Calculated properties

cobalt nickel palladium silicide Co6NiPdSi8 (space group R3) / GFN1-xTB (tight binding) / G_Hill: 55.54 GPa / Young's modulus (Voigt–Reuss–Hill average): 149.4 GPa / stiffness matrix element C11: 244.4 GPa / stiffness matrix element C12: 133.0 GPa / stiffness matrix element C13: 125.2 GPa / stiffness matrix element C33: 202.2 GPa
intermetallic Mn2FeCo5 (space group C2/m) / PET-OMat-S (machine-learned potential) / G_Hill: 74.03 GPa / Young's modulus (Voigt–Reuss–Hill average): 192.7 GPa / max. Γ phonon freq. (computed cell): 345.1 cm⁻¹ / MnFe3–MnCo3 mixing energy (R-3m endmembers as reference): -14.71 meV atom⁻¹ / polycrystalline Poisson's ratio ν (Hill average): 0.301 / speed of sound (longitudinal, polycrystalline): 5.593 km s⁻¹
indium gallium antimonide In5GaSb6 (space group Cm) / SevenNet-l3i5+D3(BJ) (machine-learned potential) / G_Hill: 12.30 GPa / Young's modulus (Voigt–Reuss–Hill average): 33.47 GPa / max. Γ phonon freq. (computed cell): 187.3 cm⁻¹ / polycrystalline Poisson's ratio ν (Hill average): 0.360 / calculated Vickers hardness (empirical relation): 1.858 GPa / speed of sound (longitudinal, polycrystalline): 3.169 km s⁻¹
tantalum niobium carbide TaNbC2 (space group P-6m2) / PET-OMat-S (machine-learned potential) / G_Hill: 105.5 GPa / Young's modulus (Voigt–Reuss–Hill average): 280.2 GPa / stiffness matrix element C11: 440.6 GPa / stiffness matrix element C12: 179.7 GPa / stiffness matrix element C13: 151.6 GPa / stiffness matrix element C33: 618.9 GPa
SnPbSi4C2Ge4 (space group Cm) / PET-OMat-S (machine-learned potential) / G_Hill: 38.59 GPa / Young's modulus (Voigt–Reuss–Hill average): 98.98 GPa / max. Γ phonon freq. (computed cell): 609.2 cm⁻¹ / polycrystalline Poisson's ratio ν (Hill average): 0.283 / speed of sound (longitudinal, polycrystalline): 4.948 km s⁻¹ / polycrystalline transverse sound velocity: 2.724 km s⁻¹
K2MgZnF6 (space group Fm-3m) / r²SCAN+D3(BJ) / G_Hill: 46.09 GPa / Young's modulus (Voigt–Reuss–Hill average): 116.8 GPa / max. Γ phonon freq. (computed cell): 536.3 cm⁻¹ / KMgF3–KZnF3 mixing energy (Pm-3m endmembers as reference): 1.270 meV atom⁻¹ / polycrystalline Poisson's ratio ν (Hill average): 0.267 / speed of sound (longitudinal, polycrystalline): 6.289 km s⁻¹
rubidium cadmium mercury arsenide RbCdHg3As3 (space group Pmm2) / MACE-MPA-0 (machine-learned potential) (remark: doubtful: it relaxed to a cell whose proportions differ from the given one's by over 8%) / G_Hill: 7.08 GPa / Young's modulus (Voigt–Reuss–Hill average): 19.39 GPa / max. Γ phonon freq. (computed cell): 167.2 cm⁻¹ / RbHg4As3–RbCd4As3 mixing energy (P4/mmm endmembers as reference): 19.16 meV atom⁻¹ / polycrystalline Poisson's ratio ν (Hill average): 0.369 / speed of sound (longitudinal, polycrystalline): 2.107 km s⁻¹
Al4P2AsSb (space group Pmm2) / PET-OMat-S (machine-learned potential) / G_Hill: 38.59 GPa / Young's modulus (Voigt–Reuss–Hill average): 97.32 GPa / max. Γ phonon freq. (computed cell): 389.2 cm⁻¹ / polycrystalline Poisson's ratio ν (Hill average): 0.261 / calculated Vickers hardness (empirical relation): 5.827 GPa / speed of sound (longitudinal, polycrystalline): 6.084 km s⁻¹
L10 CuNi / MACE-MPA-0 (machine-learned potential) / G_Hill: 63.65 GPa / Young's modulus (Voigt–Reuss–Hill average): 167.6 GPa / alloy formation energy referenced to the Fm-3m phases of copper and nickel: 45.46 meV atom⁻¹ / polycrystalline Poisson's ratio ν (Hill average): 0.316 / speed of sound (longitudinal, polycrystalline): 5.175 km s⁻¹ / polycrystalline transverse sound velocity: 2.682 km s⁻¹ [experiment: Cu0.5Ni0.5 (alloy, Fm-3m): Young's modulus = 200 GPa (film, homogeneous annealed foil, (111) texture, in-plane, microtensile test)]
indium gallium phosphide In3GaP4 (space group P-43m) / DFT (PBEsol) / G_Hill: 36.11 GPa / Young's modulus (Voigt–Reuss–Hill average): 92.63 GPa / InP–GaP mixing energy (F-43m endmembers as reference): 15.68 meV atom⁻¹ / polycrystalline Poisson's ratio ν (Hill average): 0.283 / calculated Vickers hardness (empirical relation): 5.452 GPa / speed of sound (longitudinal, polycrystalline): 5.054 km s⁻¹
TiZrCN (space group P4/mmm) / SevenNet-0 (machine-learned potential) / G_Hill: 133.6 GPa / Young's modulus (Voigt–Reuss–Hill average): 340.3 GPa / stiffness matrix element C11: 414.1 GPa / stiffness matrix element C12: 203.5 GPa / stiffness matrix element C13: 109.9 GPa / stiffness matrix element C33: 588.0 GPa [experiment: TiZrCN (alloy, Fm-3m): Young's modulus = 430 GPa (sound velocity)]
Sc2In2Al3GaO12 (space group R3) / SevenNet-0 (machine-learned potential) / G_Hill: 78.42 GPa / Young's modulus (Voigt–Reuss–Hill average): 203.4 GPa / stiffness matrix element C11: 320.5 GPa / stiffness matrix element C12: 148.9 GPa / stiffness matrix element C13: 93.75 GPa / stiffness matrix element C33: 229.0 GPa
lanthanum platinum bismuth antimonide La4Pt4Bi3Sb (space group P-43m) / MACE-MPA-0+D3(BJ) (machine-learned potential) / G_Hill: 33.66 GPa / Young's modulus (Voigt–Reuss–Hill average): 90.24 GPa / max. Γ phonon freq. (computed cell): 145.7 cm⁻¹ / LaPtBi–LaPtSb mixing energy (F-43m endmembers as reference): -1.028 meV atom⁻¹ / polycrystalline Poisson's ratio ν (Hill average): 0.341 / speed of sound (longitudinal, polycrystalline): 3.580 km s⁻¹
tantalum oxide Ta2O5 (space group Pbam) / DFT (PBE) / G_Hill: 23.74 GPa / Young's modulus (Voigt–Reuss–Hill average): 51.02 GPa [experiment: Ta2O5 (amorphous): Young's modulus = 140 GPa (film); Ta2O5 (phase not stated): shear modulus = 58 GPa (effective C44 of textured sputtered film, surface acoustic waves)]
Co4Pt3Cu5 (space group Pmm2) / EAM (force field) / G_Hill: 48.59 GPa / Young's modulus (Voigt–Reuss–Hill average): 132.5 GPa / max. Γ phonon freq. (computed cell): 282.8 cm⁻¹ / polycrystalline Poisson's ratio ν (Hill average): 0.363 / speed of sound (longitudinal, polycrystalline): 4.160 km s⁻¹ / polycrystalline transverse sound velocity: 1.926 km s⁻¹
iridium nickel silicide IrNiSi2 (space group Pmm2) / MACE-MPA-0 (machine-learned potential) / G_Hill: 69.92 GPa / Young's modulus (Voigt–Reuss–Hill average): 185.1 GPa / polycrystalline Poisson's ratio ν (Hill average): 0.324